First-principles data

* rhombohedral gallium aluminum oxide GaAl3O6 in R-3: DFT-HSE06 calculated bandgap energy 6.89 eV; vs expt.: GaAl3O6 (alloy, R-3c): band gap = 7.88 eV (film, XPS energy-loss onset)
* tetragonal Bi2DyO4Cl in P4/mmm: DFT-HSE06 (remark: 4f levels left out) calculated bandgap energy 2.41 eV
* Ti53AgC27N27 in P1: DFT-r2SCAN calculated bandgap energy 0.00 eV
* Ba2InO3Br in P4/nmm: DFT-HSE06 calculated bandgap energy 3.26 eV
* trigonal strontium zirconium nitride Sr2ZrN2 in P-3m1: r2SCAN+rVV10 calculated bandgap energy 0.00 eV
* 8H-zinc sulphide: DFT-HSE06 calculated bandgap energy 3.45 eV; vs expt.: band gap = 3.83 eV (8H)
* Mn2Ti3O8 in C2/m: DFT-HSE06 calculated bandgap energy 3.18 eV
* rhombohedral silver molybdenum bromide Ag2MoBr6 in R-3: DFT-HSE06 calculated bandgap energy 0.30 eV
* monoclinic Rb2SHI in P21/m: G0W0 with spin-orbit coupling calculated bandgap energy 5.97 eV
* orthorhombic Li2SiOS2 in Cmc21: DD-r2SCANH calculated bandgap energy 5.88 eV
* tetragonal barium calcium tungsten oxide Ba9CaW10O40 in I-4, nonmagnetic calculation: B3LYP calculated bandgap energy 6.55 eV
* monoclinic lanthanum iridium silicide La2Ir2Si in C2/c: DFT (LDA) calculated bandgap energy 0.00 eV
* monoclinic beryllium nickel aluminum oxide BeNi7Al16O32 in Cm: r2SCAN+U calculated bandgap energy 3.13 eV
* rhombohedral lithium strontium phosphide Li4SrP2 in R-3m: DFT-HSE06 calculated bandgap energy 1.65 eV
* orthorhombic strontium tin hydride Sr3SnH2 in Cmcm: DFT-HSE06 calculated bandgap energy 0.57 eV
* LaWBO6 in P21: DFT-HSE06 calculated bandgap energy 5.44 eV
* Al35MoN36 in Cm: HSEsol calculated bandgap energy 1.12 eV
* AgIn2AsS2 in I-4m2: G0W0 with spin-orbit coupling calculated bandgap energy 0.67 eV
* monoclinic ZnCu2GeTe3S in Cm: HSE06 with spin-orbit coupling calculated bandgap energy 0.37 eV
* tetragonal Ag4TeSe5 in I4/m: DFT-HSE06 calculated bandgap energy 0.00 eV
* zircon-type hafnium orthosilicate: DFT-HSE06 calculated bandgap energy 7.24 eV; vs expt.: HfSiO4 (amorphous): band gap = 6.0 eV
* Ca5Sb2Te2 in Cmce: DFT-HSE06 calculated bandgap energy 1.26 eV
* monoclinic MoZn8P8Se7S16 in Cm: DFT-HSE06 calculated bandgap energy 1.48 eV
* tetragonal B2AsP in I-42d: an optimally tuned hybrid with spin-orbit coupling calculated bandgap energy 1.95 eV